DFT results

Compound; Space group; Case; Functional; Remark; Ionisation energy [eV]; observed
Al2SiTe; No. 122; (110)-oriented surface, 10.5 Å film; HISS; -; 5.56; -
RbAgHgSe2; C2/m; (010) surface, 4.4 Å film; DFT-HSE06; -; 5.57; -
Sc2S3; No. 167; (10-10)-oriented surface, 3.7 Å film; DFT-HSE06; -; 7.05; -
CdPbO3; No. 148; (10-11)-oriented surface, 9.3 Å film; mBEEF; -; 6.78; -
NaMoO3F; No. 11; (010)-oriented surface, 7.4 Å film; DFT-r2SCAN; -; 8.50; -
CsMgBi; No. 129; (100)-oriented surface, 7.5 Å film; DFT-r2SCAN; -; 3.27; -
SrAgVTe3; No. 11; (010)-oriented surface, 4.2 Å film; DFT-r2SCAN; -; 4.62; -
ordered In0.4Al0.6P0.2As0.8; No. 8; (010)-oriented surface, 8.2 Å film; DFT-PBEsol; -; 5.30; -
PbSnSe2; No. 129; (101)-oriented surface, 8.0 Å film; rVV10; -; 4.46; -
Ga3P2As; No. 9; (010)-oriented surface, 5.8 Å film; DFT (LDA); -; 5.54; -
SnO2; No. 62; (001)-oriented surface, 5.6 Å film; DFT-r2SCAN; -; 8.19; SnO2 (P42/mnm): ionisation energy 8.6 eV
CdHg2S3; No. 119; (100)-oriented surface, 8.3 Å film; HISS+SOC; -; 6.55; -
RbAu2PSe4; No. 23; (010)-oriented surface, 12.0 Å film; DFT-r2SCAN; -; 5.38; -
Pb2CdSTe2; No. 164; (11-20)-oriented surface, 10.8 Å film; HSEsol; -; 5.11; -
K2Po; Fm-3m; (111) surface, 9.6 Å film; WC; -; 3.50; -
Li3NbO4; No. 139; (100)-oriented surface, 8.2 Å film; DFT-PBEsol; -; 6.15; -
Ra2PdO3; No. 71; (001)-oriented surface, 6.7 Å film; DFT-HSE06; -; 2.86; -
Rb4OBr2; No. 139; (100)-oriented surface, 10.8 Å film; DFT-PBEsol; -; 2.38; -
ordered HfS1.2Se0.8; No. 12; 2D form, 1 layer; rVV10; -; 6.04; -
ScSbSeTe2; C2/m; sheet, 2 layers; HSE06+D3; -; 5.52; -
HgGeSe; P21/m; (100) surface, 15.7 Å film; DFT-r2SCAN; doubtful: this method may have relaxed the cell to another structure than the given one; 4.41; -
TaSe2H; R3m; sheet, 1 layer; HSE12s; -; 6.70; -
orthorhombic CaZrO3; Pnma; (001) surface, 8.3 Å film; HSE03; -; 6.71; -
ordered Cs0.8K0.2H; No. 166; (11-20)-oriented surface, 8.6 Å film; DFT-HSE06; -; 3.63; -
BaZnTiSe4; No. 125; (100)-oriented surface, 8.1 Å film; DFT-HSE06; -; 6.43; -
LuBiO4; No. 13; (010)-oriented surface, 10.8 Å film; DFT-r2SCAN; doubtful: the cells may differ in a second way, such as a distortion that only some of them made, so their differences needn't come from the stated change; 7.37; -
tetragonal YNbO4; I41/a; (001) surface, 13.6 Å film; DFT-PBEsol; -; 7.27; -
InP; -; (100) film, about 14 Å thick; vdW-DF3-opt2; -; 5.41; -
ordered Zr0.5Ti0.5O2; No. 109; (110)-oriented surface, 9.4 Å film; HSEsol; -; 8.53; -
ceria (CeO2); No. 225; (111)-oriented surface, 6.2 Å film; DFT-HSE06; -; 7.14; CeO2 (Fm-3m): ionisation energy 7.55 eV (film, (111) face, photoelectron spectroscopy)
HgZn2Te3; No. 9; (010)-oriented surface, 19.8 Å film; PBEsol+D3(BJ); -; 5.12; -
KNaPdS2; No. 36; (010)-oriented surface, 5.5 Å film; DFT-PBEsol; -; 2.93; -